compound; space group; system; theory; remark; theoretical band-gap energy [eV]; experiment
Zr₃Pt₃ZnAl₂; -; thin film exposing the (010) face, thickness ≈ 12 Å, indexed as {10-10} in the underlying hexagonal cell, Pd substituted for the outermost Pt; hybrid DFT (HSE06); -; 0.00; -
SrMoNiP₂(100) slab; I-4m2, #119; 3.9-Å-thick slab; HISS; doubtful; 0.68; -
CsLiSeO₄; F-43m, #216; -; hybrid DFT (HSE06); -; 6.18; -
IrRh2Co4; C2/m; (100) surface, 4.2 Å film; hybrid DFT (HSE06); -; 0.00; -
Sc3As2S; Immm; (010) surface, 10.7 Å film; hybrid DFT (HSE06); -; 0.00; -
VCr₇(100) slab; I4/mmm, #139; 6.0-Å-thick slab; hybrid DFT (HSE06); -; 0.00; -
Ti3Sn; Cmcm; -; HSEsol; -; 0.00; -
MoPt; P4/mmm; (101) surface, 6.8 Å film; hybrid DFT (HSE06); -; 0.00; -
NaCuBrI; P3m1; (11-20) surface, 10.8 Å film; hybrid DFT (HSE06); -; 3.27; -
Co3Ga4; R-3m; (0001) surface, 12.8 Å film; DFT (LDA); -; 0.00; -
ZrO₂(001) slab; C2/m, #12; 13.0-Å-thick slab; hybrid DFT (HSE06); -; 5.73; bulk ZrO2 (phase not stated): band gap = 5.8 eV
LaAu₃Al₃; -; thin film exposing the (100) face, ~9 Å thick, indexed on the ordered crystal's axes, outermost Al replaced by Tl; hybrid DFT (HSE06); -; 0.00; -
Cu₄ZnCdO₈; F-43m, #216; -; hybrid DFT (HSE06); -; 1.32; -
CdAlAsSe(11-20) slab; R3m, #160; 8.2-Å-thick slab; hybrid DFT (HSE06); -; 2.44; -
ReAl₁₂(001) slab; Im-3, #204; 3.7-Å-thick slab; HSE12s; -; 0.00; -
Sr2P; R-3m; (11-20) surface, 11.1 Å film; HISS; -; 0.00; -
PbHfO₃(010) slab; P2₁/m, #11; 6.9-Å-thick slab; hybrid DFT (HSE06); -; 4.18; bulk PbHfO3 (perovskite, Pbam): band gap = 3.4 eV (optical measurement)
PtNi₂Cu₃(010) slab; Cm, #8; 5.2-Å-thick slab; PBEsol+DMFT; -; 0.00; -
BaPtAl₂(11-20) slab; R3m, #160; 4.4-Å-thick slab; hybrid DFT (HSE06); -; 0.00; -
Ti2Rh3; -; (001) film, about 8 Å thick, with Ni for the outermost Rh; DFT (LDA); -; 0.00; -
BaS₃; Aea2, #41; -; hybrid DFT (HSE06); -; 2.19; BaS3 (P-421m): band gap = 2.51 eV (nanostructure, diffuse reflectance)
ScHCl; R-3m, #166; two-dimensional (2D) nanosheet, 1L; rVV10; -; 0.00; -
alpha-cristobalite SiO₂(001) slab; -; 8.8-Å-thick slab; GW (G₀W₀@r2SCAN); -; 7.75; bulk SiO2 (phase not stated): band gap = 9.0 eV (300 K)
Hf₃ZrV₄C₆N₂; Pm, #6; -; HISS+SOC; -; 0.00; -
Rh₃Al₄; R-3m, #166; -; hybrid DFT (HSE06); -; 0.00; -
Tb₂Ni₂Sn; P4/mbm, #127; -; hybrid DFT (HSE06); -; 0.00; -
FeGaAl; I4mm, #107; -; DFT (r2SCAN); -; 0.25; -
Cu₄Zn₅(100) slab; I4/mmm, #139; 7.9-Å-thick slab; DFT-PBEsol; -; 0.00; -
SrTiIr; P4/nmm; (100) surface, 8.6 Å film; SCAN+rVV10; -; 0.00; -
MgSc₄Al₅; P4/mmm, #123; -; HSE12s; -; 0.00; -
HfTi2Al2; -; (100) film, about 7 Å thick (on the ordered crystal's own axes); MS1; -; 0.00; -
Ag₂HgSI₂; Cmc2₁, #36; -; MGGAC; -; 2.14; -